First-principles data

Within PBE, TiSiC2 (P63mc) (+3% uniaxial strain along [0001]) (remark: without LO-TO splitting) is found to have a highest zone-center phonon of 744 cm⁻¹. SeTe (P3₂21, #154) ((0001) biaxial strain, ε∥ = +1.6%, ε⊥ = 0) was studied in PBE+D3(BJ) (remark: without LO-TO splitting), where its highest zone-center phonon equals 170 cm⁻¹. Nb₃P₄Ta (C2, #5) ((001) plane strained biaxially by +1.5%) was studied in PBEsol (remark: without LO-TO splitting), where its highest zone-center phonon equals 399 cm⁻¹. CoNiAu2Sn4 (C2/m) was studied in WC (remark: without LO-TO splitting), where its highest zone-center phonon equals 237 cm⁻¹. Within PBE, a sheet of TaWS4 (+2.4% biaxial strain in its plane) (remark: without LO-TO splitting) is found to have a highest zone-center phonon of 384 cm⁻¹. Ba3NAs (Pm-3m) (+1% uniaxial strain along [111], other dimensions held) was studied in PBEsol (remark: without LO-TO splitting), where its highest zone-center phonon equals 117 cm⁻¹. AuLa (Cmcm, #63) ((001) plane strained biaxially by -0.5%) was studied in PET-OMat-S (machine-learned potential) (remark: without LO-TO splitting), where its highest zone-center phonon equals 115 cm⁻¹. Within CHGNet 0.3.0 (machine-learned potential), BaCrO₃Sr (Imm2, #44) (remark: not the ground state; doubtful: it relaxed to a cell whose proportions differ from the given one's by over 8%; without LO-TO splitting) is found to have a highest zone-center phonon of 430 cm⁻¹. Within PBE, YTiO2S (P4/mmm) (remark: without LO-TO splitting) is found to have a highest zone-center phonon of 530 cm⁻¹. SiSn (Pmma, #51) ((100) plane strained biaxially by -3.6%) was studied in GFN1-xTB (tight binding) (remark: without LO-TO splitting), where its highest zone-center phonon equals 474 cm⁻¹. Within PET-OMat-S (machine-learned potential), fluorite PrO2 (Fm-3m) (remark: without LO-TO splitting) is found to have a highest zone-center phonon of 376 cm⁻¹. rock-salt niobium monocarbide was studied in PBEsol (remark: without LO-TO splitting), where its highest zone-center phonon equals 543 cm⁻¹. As measured, NbC (Fm-3m) has a zone-centre TO phonon of 17 THz (zone-centre optical mode, TO and LO not distinguished). Ag₂SrTe₄Zr (Cmm2, #35) was studied in PBE (remark: without LO-TO splitting), where its highest zone-center phonon equals 219 cm⁻¹. Within PET-OMat-S (machine-learned potential), La₂O₆RuTi (P4/mmm, #123) (remark: without LO-TO splitting) is found to have a highest zone-center phonon of 754 cm⁻¹. Ga4Sb3N (P-43m) was studied in PET-OMat-S (machine-learned potential) (remark: without LO-TO splitting), where its highest zone-center phonon equals 402 cm⁻¹. Within PBE, vacancy-ordered double perovskite cesium hafnium chloride (fixed Cs₂GeCl₆ cell) (remark: without LO-TO splitting) is found to have a highest zone-center phonon of 317 cm⁻¹. Within PBE, B2NP (R3m) (+2% biaxial strain in the (0001) plane) (remark: without LO-TO splitting) is found to have a highest zone-center phonon of 957 cm⁻¹. rock-salt sodium fluoride (under uniaxial strain of -2% in the [110] direction) was studied in vdW-DF-cx (remark: without LO-TO splitting), where its highest zone-center phonon equals 240 cm⁻¹. As measured, unstrained NaF (Fm-3m) has a highest zone-centre phonon of 250.5 cm⁻¹. MnV (Pm-3m, #221) was studied in PBEsol (remark: without LO-TO splitting), where its highest zone-center phonon equals 257 cm⁻¹. Within CHGNet 0.3.0 (machine-learned potential), Al₂NP (R3m, #160) ((0001) plane strained biaxially by -1.5%) (remark: doubtful: it relaxed to a cell whose proportions differ from the given one's by over 8%; without LO-TO splitting) is found to have a highest zone-center phonon of 475 cm⁻¹. hcp Co (P63/mmc) was studied in SevenNet-l3i5 (machine-learned potential) (remark: without LO-TO splitting), where its highest zone-center phonon equals 235 cm⁻¹. YAgOS (I-4m2) (at 4 GPa) was studied in PBE (remark: without LO-TO splitting), where its highest zone-center phonon equals 401 cm⁻¹. Within PBEsol, half-Heusler LiMgP (F-43m, #216) (+1% strain along the [110] axis, no transverse cell relaxation) (remark: without LO-TO splitting) is found to have a highest zone-center phonon of 346 cm⁻¹. Within PBE, ScAlO₃ (scandium aluminate) (I4/mcm, #140) (remark: without LO-TO splitting) is found to have a highest zone-center phonon of 885 cm⁻¹. Al₃GaN₄ (P3m1, #156) ((0001) plane strained biaxially by -1.5%) was studied in PBEsol (remark: without LO-TO splitting), where its highest zone-center phonon equals 823 cm⁻¹. Ge₃Si₇ (R3m, #160) was studied in PET-OMAD-S (machine-learned potential) (remark: without LO-TO splitting), where its highest zone-center phonon equals 489 cm⁻¹. In the lab, Ge3Si7 (alloy, Fd-3m) shows a highest zone-centre phonon of 499 cm⁻¹ (film, Raman). Within MACE-MPA-0 (machine-learned potential), Pr2MgSnO6 (P4/mmm) (remark: without LO-TO splitting) is found to have a highest zone-center phonon of 804 cm⁻¹. Experimentally, Pr2MgSnO6 (P21/c) has a highest zone-centre phonon of 660.1 cm⁻¹ (polycrystal, 295 K, Raman). B2 CuTi (Pm-3m, #221) was studied in PET-OMat-S (machine-learned potential) (remark: without LO-TO splitting), where its highest zone-center phonon equals 205 cm⁻¹. Sn3Ge3Si4 (Imm2) was studied in GFN1-xTB (tight binding) (remark: without LO-TO splitting), where its highest zone-center phonon equals 439 cm⁻¹. Within PBE, B1 sodium bromide (remark: without LO-TO splitting) is found to have a highest zone-center phonon of 123 cm⁻¹. As measured, NaBr (Fm-3m) has a highest zone-centre phonon of 135 cm⁻¹ (film, far-infrared transmission). Within SevenNet-l3i5 (machine-learned potential), C₅Hf₂NbTa₂ (R-3m, #166) (remark: without LO-TO splitting) is found to have a highest zone-center phonon of 668 cm⁻¹. GeSi (Pmma, #51) was studied in PBEsol (remark: without LO-TO splitting), where its highest zone-center phonon equals 479 cm⁻¹. When Si0.5Ge0.5 (diamond-type random alloy, Fd-3m) is measured, the highest zone-centre phonon is 490 cm⁻¹ (film, 300 K, Raman scattering).